DFT results

crystal & space group & case & functional & remark & volume [Å³/atom] & lab value \\
\hline
Mo₄FeSe₈ & F4̄3m & - & PBE & - & 21 & - \\
ThGeO4 & I41/a & - & PET-OMat-S (machine-learned potential) & - & 13 & ThGeO4 (I41/amd): volume = 14.24 Å³/atom (diffraction) \\
YSc₂AlN₄ & I4̄m2 & - & PET-MAD-S 1.6 (machine-learned potential) & - & 12 & - \\
LuAlO₃ & P6₃/mmc & -1.5% biaxial strain parallel to (101̄0) & PET-OMAD-S (machine-learned potential) & - & 11 & - \\
Ba₂TaOsO₆ & P4/mmm & - & r²SCAN & - & 13 & - \\
ZrTi3Si8 & Amm2 & - & r²SCAN & - & 15 & - \\
ordered Hf₀.₅Ti₀.₅NbC₂ & C2/m & -1.5% biaxial strain parallel to (100) & LDA & - & 11 & - \\
MoPb₂ & P6₄22 & under uniaxial strain of -1.5% in the [11̄00] direction & EAM (force field) & - & 25 & - \\
BaPbZr₂O₆ & Pmm2 & - & r²SCAN & - & 15 & - \\
CrFePtNi & P4mm & - & PBE & - & 13 & - \\
SrTiO₃ & Amm2 & - & CHGNet 0.3.0 (machine-learned potential) & - & 12 & SrTiO3 (Pm-3m): volume = 11.91 Å³/atom (diffraction) \\
Ga₃PAs₂ & Cm & - & PBE & - & 23 & - \\
Si2GeSn & P-4m2 & -2% biaxial strain in the (001) plane & revPBE & - & 25 & - \\
NbWSe₂Te₂ & P3m1 & - & rev-vdW-DF2 & - & 24 & - \\
BiAl₃O₆ & R3 & - & BLYP & - & 11 & - \\
SrSnO₃ & Imma & - & MACE-MPA-0 (machine-learned potential) & - & 14 & SrSnO3 (Pnma): volume = 13.07 Å³/atom (diffraction) \\
In2AsP & P3m1 & - & PET-MAD-S 1.6 (machine-learned potential) & - & 27 & - \\
ordered YSc₀.₅In₀.₅N₂ & R3m & -1.2% biaxial strain parallel to (0001) & SevenNet-l3i5 (machine-learned potential) & - & 13 & - \\
ordered Ge₀.₇₅Si₁.₂₅C & Pm & under an applied pressure of 5 GPa & MACE-MPA-0 (machine-learned potential) & doubtful: it relaxed to a cell whose proportions differ from the given one's by over 8% & 13 & - \\
Pb₂YTaF₁₂ & C222 & - & PBEsol & - & 14 & - \\
IrCu2 & I4/mmm & -1.5% biaxial strain in the (110) plane & CHGNet 0.3.0 (machine-learned potential) & - & 13 & - \\
CoFe & Cmmm & -1% uniaxial strain along [001] & PET-OMat-S (machine-learned potential) & - & 11 & unstrained CoFe (Pm-3m): volume = 11.66 Å³/atom (diffraction) \\
ordered Si₀.₅Ge₂.₅N₄ & I4̄ & +1% biaxial strain parallel to (001) & PET-OMAD-S (machine-learned potential) & - & 11 & - \\
V₃Cr & Fm3̄m & - & SevenNet-0 (machine-learned potential) & - & 13 & - \\